First-principles data

crystal, symmetry, system, theory, remark, result, experiment
tetragonal Zr3In2Al, P4/mmm, -, TM, -, computed band gap 0.00 eV, -
monoclinic Hf2Se3, P21/m, "neutral vacancy on the Hf sublattice (VHf) (site 1 of 2), Se-rich environment, 30 atoms per supercell", hybrid DFT (HSE06), doubtful: it includes the strain energy of another functional's geometry, E_form -1.61 eV, -
(11-20) hexagonal Mn4AlC2As surface, P-6m2, thickness t = 4.4 Å, HISS, -, computed band gap 0.00 eV, -
monoclinic Sc2GaAlN4, Pm, "B at the Ga position (BGa), on 1 of 4 sublattice sites", r²SCAN+rVV10, doubtful: it includes the strain energy of another functional's geometry, energy of substitution 0.98 eV, -
trigonal KBiS2, P-3m1, -, sX-LDA, -, computed smallest valence-to-conduction band gap at the same k-point 2.073 eV, "KBiS2 (alloy, Fm-3m): band gap 1.23 eV (diffuse reflectance)"
orthorhombic SrCu, Pnma, "La at the Sr position (LaSr) (7-fold site), on 1 of 16 sublattice sites", hybrid DFT (HSE06), -, D(E) averaged from about 0.4 eV below to about 0.4 eV above E_F 0.509 states/eV per atom, -
(101) tetragonal La2Ta2O5Se2 surface, I4/mmm, thickness t = 4.0 Å, MACE-MPA-0 (machine-learned potential), -, surface energy 0.64 J/m^2, -
tetragonal AuAg5Te8, I-4, -, DFT-PBEsol, -, cell length a 9.171 Å; lattice constant c 9.321 Å, -
Si-III, -, "substitutional Be impurity (BeSi), on 1 of 64 sublattice sites", DFT (r2SCAN), -, energy of substitution 1.38 eV, -
triclinic Ag7Al3, P1, "neutral vacancy on the Ag sublattice (VAg) (site 5 of 7), Al-rich environment, 30 atoms per supercell", DFT-PBEsol, -, E_form 0.80 eV, -
(111) cubic YGa3 surface, Pm-3m, thickness t = 12.2 Å, DFT (r2SCAN), -, WF 3.90 eV, -
tetragonal HfGaAl2, I4/mmm, "Cd at the Al position (CdAl), on 1 of 18 sublattice sites", PET-OMAD-S (machine-learned potential), -, energy of substitution 0.73 eV, -
WNi7, P-6m2, "Mn substituting for Ni (site 3 of 3), 1 in 21", WC, doubtful: it includes the strain energy of another functional's geometry, energy of substitution 0.30 eV, -
(100) orthorhombic Mg4Sn3 surface, Immm, thickness t = 4.9 Å, hybrid DFT (HSE06), -, D(E) averaged from about 0.2 eV below to about 0.2 eV above E_F 0.417 states/eV per atom, -
tetragonal Hf2ZrTi7Zn10, I4mm, -, PET-OMat-S (machine-learned potential), -, Hill shear modulus 47.62 GPa; isotropic Young's modulus in the Voigt–Reuss–Hill (VRH) scheme 125.0 GPa; maximum zone-centre phonon frequency ω_max of the modelled cell 285.3 1/cm; ΔE_mix vs. P4/mmm HfZr4Zn5 and P4/mmm HfTi4Zn5 3.457 meV per atom; Poisson's ratio from the Hill-averaged bulk and shear moduli 0.313; polycrystalline P-wave velocity 4.896 km s⁻¹, -
(100) tetragonal LaRhGa surface, P4/nmm, thickness t = 8.6 Å, WC, doubtful: it includes the strain energy of another functional's geometry, surface energy 1.19 J/m^2, -
Au2GaSb, I-42d, -, DFT-PBEsol, -, lowest optical phonon frequency at Γ (imaginary shown as negative) 28.28 1/cm, -
monoclinic PdP2S6, C2, "2D form, 1 layer thick", DFT (r2SCAN), -, EA 5.43 eV, -
CsBaIrH6, F-43m, "neutral Ba interstitial, 72-atom cell, from the pure elements", DFT-PBEsol, -, E_form 1.81 eV, -
Mg2Ir3Sb, P-3m1, "(10-10) surface, 15.3 Å film", SevenNet-0 (machine-learned potential), -, surface energy 1.60 J/m^2, -
hexagonal Ta4NbVN6, P-6, "neutral vanadium on the Ta site (site 1 of 3), 36-atom host supercell, chemical potentials taken from the elemental phases", PET-MAD-S 1.6 (machine-learned potential), -, E_form 0.21 eV, -
CrOCl, Pmmn, "sheet, 1 layer", DFT (r2SCAN), -, valence band maximum below the vacuum level 6.47 eV, -
hexagonal BaIr, P63/mmc, "neutral C at an interstitial site (C_i), Ba-rich environment, 32 atoms per supercell", DFT (r2SCAN), doubtful, E_form 0.89 eV, -
tetragonal FeCoAl2, P4/mmm, "neutral Co on the Al site (CoAl), biaxial ε_∥ = +2.25% on (001), 32 atoms/cell", DFT-PBEsol, -, average displacement of first-nearest-neighbor atoms away from the defect site -0.016 Å; greatest distance moved by any host atom 0.058 Å, -
monoclinic Mg5Ag6Cd, C2/m, -, DFT (r2SCAN), -, density 6.736 g/cm^3; average nearest-neighbor distance 2.841 Å; average distance d_avg from Cd to the 14 nearest atoms 3.070 Å, -
rhombohedral CaSnGeP2, R3m, -, LAK, -, 50th-percentile optical transition energy 2.863 eV, -
tetragonal LaZr2Ga2, I4/mmm, "neutral La interstitial (La_i), 25-atom simulation cell", DFT (r2SCAN), -, D(E) averaged from about 0.4 eV below to about 0.4 eV above E_F 0.871 states/eV per atom, -
tetragonal MnFe4, I4/mmm, -, DFT-PBEsol, -, cell length a 2.776 Å; lattice constant c 13.98 Å; density 8.580 g/cm^3; average nearest-neighbor distance 2.407 Å; minimum interatomic distance 2.403 Å, -
rhombohedral TiP2S6, R3, "neutral vacancy on the S sublattice (VS) (site 1 of 2), 36-atom host supercell, chemical potentials taken from the elemental phases", HSE06+D3(BJ), doubtful: it includes the strain energy of another functional's geometry, E_form 1.79 eV, -
Cd2SnSiO6, R3, "Al substituting for Sn, 1 in 4", DD-RSH-CAM, "doubtful: the k-mesh, or the interpolation on it, may be too coarse", computed maximum gap around the Fermi energy 3.370 eV; computed energy gap between occupied and unoccupied states 0.827 eV, -
Al, -, "(0001) film, about 14 Å thick, with Ag for the outermost Al", DFT (LDA), -, WF 4.90 eV, -
monoclinic Lu2Si2O7, P21/m, "neutral vacancy on the O sublattice (VO) (site 3 of 5), 44-atom simulation cell", r²SCAN+rVV10, -, computed maximum gap around the Fermi energy 4.765 eV; computed energy gap between occupied and unoccupied states 4.765 eV, "undoped Lu2Si2O7 (C2/m): optical gap 7.15 eV (10 K, exciton peak in synchrotron VUV luminescence excitation)"